Computed values

Crystal & Space group & Case & Functional & Cell volume per atom [Å^3/atom] & observed \\
\hline
Na$_4$CuO$_3$ (sodium copper oxide) & Cc & - & DFT (LDA) & 13 & - \\
RuPd$_2$Ni$_3$Si$_3$ (ruthenium palladium nickel silicide) & Amm2 & +3% biaxial strain in the (001) plane & DFT-PBEsol & 13 & - \\
GeAs$_2$STe$_3$ & Imm2 & at 3 GPa & rSCAN & 26 & - \\
TiSO$_5$ & Pnma & +1% uniaxial strain along [010] & DFT-PBEsol & 14 & unstrained TiSO5 (Pnma): volume = 12.95 Å³/atom (298 K, diffraction) \\
ZrSnSe$_4$ (zirconium tin selenide) & P2/m & - & PBE+D3(BJ) & 25 & - \\
ordered Si$_{0.5}$Ge$_{0.5}$ & R3m & - & DFT-r2SCAN & 21 & - \\
LiGaGe & P63mc & -2% biaxial strain in the (0001) plane & DFT-PBEsol & 17 & unstrained LiGaGe (P63mc): volume = 17.07 Å³/atom (diffraction) \\
VWN$_2$ (vanadium tungsten nitride) & Imm2 & +2% biaxial strain in the (010) plane & PET-OMAD-S (machine-learned potential) & 10 & - \\
Hf$_3$NbN$_4$ (hafnium niobium nitride) & R$\bar{3}$m & -1% biaxial strain in the (0001) plane & RPBE & 12 & - \\
Cd5STe4 & R3m & - & DFT-PBE & 34 & - \\
Nb$_3$WO$_8$ (niobium tungsten oxide) & Immm & at 10 GPa & DFT-PBEsol & 11 & - \\
ordered In$_{0.5}$Ga$_{0.5}$As$_{0.5}$Sb$_{0.5}$ & Pmm2 & - & DFT-PBEsol & 28 & - \\